{"compound": "trigonal TaMoN2", "space_group": "P-3m1", "method": "DFT-PBE", "bulk modulus K [GPa]": 335}
{"compound": "rock-salt zirconium mononitride", "space_group": "Fm-3m", "system": "neutral interstitial carbon atom, 32-atom cell", "method": "DFT-PBEsol", "D(E) averaged from about 0.4 eV below to about 0.4 eV above E_F [states/eV per atom]": 0.294}
{"compound": "trigonal B3BiAsSb", "space_group": "P3m1", "system": "selenium at the arsenic position, 1 in 4", "method": "SevenNet-l3i5 (machine-learned potential)", "energy of substitution [eV]": -0.09}
{"compound": "tetragonal MnFeNi2(100) surface", "space_group": "I-4m2", "system": "7.0 Å film", "method": "MEAM (force field)", "remark": "not the ground state", "surface energy [J m-2]": 2.03}
{"compound": "rock-salt tantalum monocarbide(110) surface", "system": "7.9 Å film", "method": "optB88-vdW", "vacuum work function [eV]": 4.36, "observed": "TaC (Fm-3m): work function = 3.93 eV (298 K)"}
{"compound": "2H-tungsten(IV) selenide", "system": "neutral tungsten vacancy, 24-atom cell, Se-rich", "method": "DFT-PBE", "remark": "doubtful: it includes the strain energy of another functional's geometry", "formation enthalpy [eV]": 2.96}
{"compound": "hexagonal BaAg5", "space_group": "P6/mmm", "system": "neutral silver vacancy (6-fold site), 36-atom cell", "method": "DFT-PBEsol", "D(E) averaged from about 0.4 eV below to about 0.4 eV above E_F [states/eV per atom]": 0.425}
{"compound": "monoclinic WMoReS6", "space_group": "Cm", "system": "isolated sheet, 1 layer", "method": "optB88-vdW", "calculated band-gap energy [eV]": 0.00}
{"compound": "hcp Cu", "space_group": "P63/mmc", "method": "RPBE+D3", "D(E) averaged from about 0.4 eV below to about 0.4 eV above E_F [states/eV per atom]": 0.315}
{"compound": "monoclinic hafnium titanate(100) surface", "space_group": "P21", "system": "4.9 Å film", "method": "PBE+U", "VBM depth below vacuum [eV]": 7.26}
{"compound": "cubic Hf4CN3", "space_group": "Pm-3m", "method": "DFT-PBE", "unit-cell parameter a [Å]": 4.573}
{"compound": "tetragonal barium aluminum tantalate", "space_group": "P4/mmm", "system": "neutral tantalum vacancy, 40-atom cell, from the pure elements", "method": "DFT-PBE", "formation enthalpy [eV]": 14.58}
{"compound": "CdSnO3", "space_group": "C2/m", "system": "(001) surface, 21.1 Å film", "method": "DFT-PBEsol", "surface energy [J m-2]": 0.97}
{"compound": "ZrTiSnSe6", "system": "isolated sheet", "method": "DFT-PBEsol", "unit-cell parameter a [Å]": 3.692, "unit cell dimension b [Å]": 19.35, "vertical height h between the lowest and highest atoms [Å]": 3.357}
{"compound": "orthorhombic CoWP(001) surface", "space_group": "Pnma", "system": "13.4 Å film", "method": "revPBE", "D(E) averaged from about 0.2 eV below to about 0.2 eV above E_F [states/eV per atom]": 0.670}
{"compound": "B1 titanium monocarbide", "method": "GFN1-xTB (tight binding)", "atomic volume [Å3/atom]": 9.8, "observed": "volume = 10.13 Å³/atom (diffraction)"}
{"compound": "monoclinic HfTiN2Br2", "space_group": "P21/m", "method": "SevenNet-0+D3(BJ) (machine-learned potential)", "bulk modulus K [GPa]": 42}
{"compound": "SbP", "space_group": "Aem2", "system": "sheet, 4 layers", "method": "PBE+D3(BJ)", "remark": "doubtful", "D(E) averaged from about 0.2 eV below to about 0.2 eV above E_F [states/eV per atom]": 0.119}
{"compound": "Fe", "space_group": "Fm-3m", "system": "(001) surface, 8.5 Å film", "method": "DFT-PBEsol", "remark": "doubtful", "average distance from each atom to its closest neighbor [Å]": 2.354, "extent of the slab's atomic coordinates along the surface normal [Å]": 6.668, "smallest interatomic separation [Å]": 2.341}
{"compound": "trigonal HfTh3Pd12", "space_group": "P-3m1", "method": "MACE-MPA-0 (machine-learned potential)", "isotropic shear modulus μ (Hill approximation) [GPa]": 60.31, "Hill Young's modulus E_H [GPa]": 160.4, "maximum phonon frequency at Γ (simulation cell) [cm⁻¹]": 174.3, "ΔE_mix vs. P63/mmc ThPd3 and P63/mmc HfPd3 [meV per atom]": 6.003, "Hill-averaged Poisson ratio": 0.330, "polycrystalline longitudinal sound velocity [km s⁻¹]": 4.383}
{"compound": "hexagonal iron palladium", "space_group": "P63/mmc", "method": "DFT-PBE", "D(E) averaged from about 0.2 eV below to about 0.2 eV above E_F [states/eV per atom]": 0.888, "Fermi-surface average of v_F [10⁵ m/s]": 3.549, "spin polarisation of the electronic states near the Fermi level [%]": -69.02, "max. atomic spin moment m_s [Bohr magnetons]": 2.989, "observed": "FePd (CuAu (L1_0) type, ordered, P4/mmm): ordered moment = 2.9 μB (for Fe, extrapolated to 0 K, neutron diffraction and magnetization)"}
{"compound": "Zr2Ti2Te5Se3", "system": "isolated sheet", "method": "DFT-PBE", "E_f [eV/atom]": -0.93}
{"compound": "MnZnS2", "space_group": "Cm", "method": "DFT (r2SCAN)", "max. atomic spin moment m_s [Bohr magnetons]": 4.087}
{"compound": "hexagonal tantalum monophosphide(11-20) surface", "space_group": "P-6m2", "system": "13.1 Å film", "method": "DFT-PBE", "remark": "doubtful: it includes the strain energy of another functional's geometry", "surface energy [J m-2]": 2.63}
{"compound": "ditantalum silicide", "system": "(101)-cut slab, about 10 Å thick", "method": "DFT (r2SCAN)", "vacuum work function [eV]": 3.96}
{"compound": "orthorhombic germanium monoselenide", "system": "isolated sheet, 2 layers", "method": "HSE06@PBE", "VBM depth below vacuum [eV]": 4.77, "observed": "GeSe (orthorhombic (GeS-type, Pnma)): ionisation energy = 5.47 eV (photoemission)"}
{"compound": "trigonal CsTlI2", "space_group": "P-3m1", "method": "GLLB-SC", "calculated band-gap energy [eV]": 5.10}
{"compound": "tetragonal In3P2As(100) surface", "space_group": "I-4m2", "system": "8.5 Å film", "method": "hybrid DFT (HSE06)", "CBM depth below vacuum [eV]": 3.80}
{"compound": "orthorhombic CdZnSnO4", "space_group": "Pmma", "system": "neutral zinc vacancy, 28-atom cell", "method": "DFT-PBE", "calculated largest energy gap near the Fermi level [eV]": 0.616, "calculated gap between the highest occupied and lowest unoccupied levels [eV]": 0.000}
{"compound": "rock-salt hafnium monocarbide(001) surface", "system": "4.6 Å film", "method": "DFT-PBE", "vacuum work function [eV]": 3.09, "observed": "HfC (Fm-3m): work function = 4 eV"}
{"compound": "Bi2Sb2Te5Se", "space_group": "Cm", "method": "MACE-MPA-0 (machine-learned potential)", "E_f [eV/atom]": -0.24}
{"compound": "rhombohedral PbCdTe2(11-20) surface", "space_group": "R-3m", "system": "8.8 Å film", "method": "DFT-PBEsol", "CBM depth below vacuum [eV]": 4.26}